| Compound | Space group | System | Functional | Remark | E<sub>f</sub> [eV/atom] | measured |
|---|---|---|---|---|---|---|
| LaLuTaNbO8 | P2 | - | PBEsol | - | -3.27 | - |
| NiAuSn2 | P-3m1 | - | rSCAN | doubtful: it includes the strain energy of another functional's geometry | -0.17 | - |
| Na2AlGaF8 | Amm2 | - | r2SCAN | - | -3.30 | - |
| ilmenite nickel titanate | - | - | BLYP | not the ground state; doubtful: it includes the strain energy of another functional's geometry | -2.25 | formation enthalpy -1202 kJ/mol (298 K, Kubaschewski's thermochemical tables) |
| 1T-titanium diselenide | #164 | free-standing 2D crystal, 1-layer | rev-vdW-DF2 | - | -1.07 | - |
| SnZn<sub>2</sub>SiO<sub>6</sub> | #146 | - | PBEsol | - | -1.89 | - |
| Au<sub>3</sub>Pt | #12 | - | SevenNet-l3i5 (machine-learned potential) | - | 0.03 | - |
| SrNa<sub>2</sub>GeS<sub>4</sub> | #121 | - | PET-OMAD-S (machine-learned potential) | - | -1.17 | - |
| GaInNAs | #160 | - | PET-OMat-S (machine-learned potential) | - | 0.18 | - |
| NbTaNa<sub>2</sub>S<sub>6</sub> | #146 | - | PBEsol | - | -0.92 | - |
| ZrHfN<sub>2</sub> | #123 | - | LDA | doubtful: it includes the strain energy of another functional's geometry | -2.40 | - |
| Be<sub>4</sub>SeS<sub>3</sub> | #215 | - | PET-OMAD-S (machine-learned potential) | - | -1.03 | - |
| ZrHf<sub>3</sub>Se<sub>2</sub>S<sub>2</sub>Te<sub>4</sub> | #8 | - | PBE+D3(BJ) | - | -1.16 | - |
| Ru<sub>3</sub>Fe | #194 | - | PET-OMat-S (machine-learned potential) | - | 0.06 | - |
| ZrHf<sub>3</sub>SeS<sub>3</sub>Te<sub>4</sub> | #8 | - | MACE-MPA-0 (machine-learned potential) | doubtful: it includes the strain energy of another functional's geometry | -1.16 | - |
| B4N3P | Cm | - | PBEsol | doubtful: it includes the strain energy of another functional's geometry | -0.71 | - |
| SnSi<sub>3</sub>C<sub>4</sub> | #156 | - | PBE+D3(BJ) | doubtful: it includes the strain energy of another functional's geometry | 0.08 | - |
| IrTiO<sub>4</sub> | #65 | - | MACE-MPA-0 (machine-learned potential) | - | -1.95 | - |
| Al<sub>5</sub>P<sub>2</sub>As<sub>3</sub> | #8 | - | PBEsol | - | -0.49 | - |
| PtCoCuNi5 | I212121 | - | PBE | - | -0.01 | - |
| Y2ScAl2In3N8 | Cmm2 | - | PET-OMAD-S (machine-learned potential) | - | -0.85 | - |
| Al<sub>4</sub>AsP<sub>3</sub> | #215 | - | PET-MAD-S 1.6+D3(BJ) (machine-learned potential) | - | -0.68 | - |
| ScGaTa2O8 | Cm | - | revPBE | - | -2.67 | - |
| In2Sb2Te3Se3 | - | sheet | MACE-MPA-0 (machine-learned potential) | - | -0.30 | - |
| tin dioxide | #154 | - | PBEsol+D3 | doubtful: it includes the strain energy of another functional's geometry | -1.41 | SnO2 (P42/mnm): formation enthalpy -577.6 kJ/mol (298 K) |
| ZnLi<sub>2</sub> | #160 | - | PBE | - | -0.06 | - |
| Sn<sub>2</sub>CaSrO<sub>6</sub> | #225 | - | revPBE | - | -1.95 | - |
| In<sub>2</sub>SeS | #8 | free-standing 2D crystal, 1-layer | PET-OMAD-S+D3(BJ) (machine-learned potential) | - | -0.41 | - |
| RuPt4 | Immm | - | PBE | doubtful: it includes the strain energy of another functional's geometry | 0.02 | - |
| Pt<sub>3</sub>IrSi<sub>4</sub> | #6 | - | PBE | - | -0.70 | - |
| GeSi<sub>2</sub>N<sub>4</sub> | #6 | - | PET-OMAD-S (machine-learned potential) | - | -0.89 | - |
| Li2Pd3SN8 | R-3m | - | PET-MAD-S 1.6 (machine-learned potential) | - | 0.86 | - |